bismuth platinum oxide BiPt3O4 (#223), (211) face | PBEsol (remark: perhaps lowered by a distortion) | specific surface energy 0.41 J/m²
delafossite CuYO2 (#166) | r²SCAN | enthalpy of formation -2.59 eV atom⁻¹
chromium thorium sulfide CrThS3 (#62), (100) face | r2SCAN+rVV10 | specific surface energy 0.99 J/m²
sodium vanadium oxide Na7VO6 (#33) | HSE06 | computed lowest direct bandgap 3.54 eV
GaZnSi2P4 (#5) | r2SCAN+rVV10 | average volume per atom 19.2 Å³/atom
zirconium titanium oxide ZrTi2O5 (#36) | r2SCAN+U | computed lowest direct bandgap 1.45 eV
Fe-Pd-Sn compound Fe2PdSn (#63) | r²SCAN | computed bandgap 0.00 eV
strontium zinc telluride SrZnTe2 (#19) | r²SCAN | crystal density 4.62 g/cc | decomposition energy (negative if stable) 152 meV atom⁻¹ | energy of cohesion 3.10 eV atom⁻¹
RhSbTeO6 (#9) | r2SCAN+rVV10 | computed lowest direct bandgap 0.93 eV
TiAlFeSrN2 (#11), (10-1) face | PBEsol | work function φ 2.74 eV
GaZnPO (#4), nonmagnetic calculation | r2SCAN+rVV10 | enthalpy of formation -1.05 eV atom⁻¹
ScZn2SbN4 (#6) | r2SCAN+rVV10 | average volume per atom 11.8 Å³/atom
holmium iridium boride Ho8Ir24B5 (#166) | r²SCAN | crystal density 17.86 g/cc | decomposition energy (negative if stable) 38 meV atom⁻¹ | D(EF) 0.39 per eV per atom
BaCu4O5 (C2/m) | r²SCAN | magnetic moment per atom 0.00 μ_B/atom
BaSi2O5 (P31m) | a learned potential, on a structure that the potential relaxed and DFT didn't | equilibrium volume V0 from ML force field relaxation only (no DFT relaxation) 13.56 Å³/atom | MLIP formation energy (MLIP-relaxed structure, no DFT relaxation) -3.240 eV atom⁻¹ | MLIP energy above competing phases (MLIP-relaxed structure, no DFT relaxation) 90 meV atom⁻¹ [experimental value: BaSi2O5 (Pnma): volume = 15.05 Å³/atom (diffraction), formation enthalpy = -2553.1 kJ/mol (298 K)]
tetragonal zircon bismuth vanadate (#141) | G0W0 from r2SCAN (with r2SCAN's spin-orbit coupling added) | computed minimum direct band gap (G0W0+SOC) 3.95 eV | computed G₀W₀+SOC gap difference Eg(direct) − Eg(fundamental) 0.00 eV
Ac-Rh compound Ac5Rh2 (#15) | r2SCAN+DMFT at 600 K with a fixed double counting, paramagnetic | paramagnetic DMFT band gap 0.0 eV | mass enhancement m*/m from DFT+DMFT 1.00 | Sommerfeld coefficient γ per formula unit from DMFT 17.9 mJ/(mol K²) | largest instantaneous local magnetic moment along one axis from DMFT 1.11 Bohr magnetons | largest persistent on-site moment along one axis in the paramagnetic DMFT solution 0.00 Bohr magnetons
BaC2 (R-3m) | r²SCAN | average volume per atom 19.1 Å³/atom
yttrium rhodium germanide Y3Rh2Ge (#71) | r²SCAN | crystal density 7.03 g/cc | decomposition energy (negative if stable) 115 meV atom⁻¹ | energy of cohesion 5.34 eV atom⁻¹ | D(EF) 0.56 per eV per atom
Hf2CO2 (#11) | r2SCAN+rVV10 | enthalpy of formation -2.67 eV atom⁻¹
LiBaLaTeS2 (Pnma), (100) surface | r²SCAN | E_vac − E_VBM 5.03 eV
ScPS4 (P21/c), scheme: MBD-FI, parts: chains | HSE06+TS (on r2SCAN+rVV10's structures) | interchain binding energy (HSE06+TS) 186 meV/Å
sodium silver fluoride NaAgF4 (#140) | r²SCAN | ΔE for F2 release 2.79 eV per molecule | mass of F2 liberated in step 1 per unit mass of starting material 9.2 %
cobalt niobium nitride CoNb2N3 (#193) | r²SCAN | max. atomic moment 2.15 Bohr magnetons | magnetization 0.00 T | Fermi-level spin polarization magnitude 0.00 % | energy advantage of parallel spin alignment over the best alternative arrangement -34 meV per magnetic atom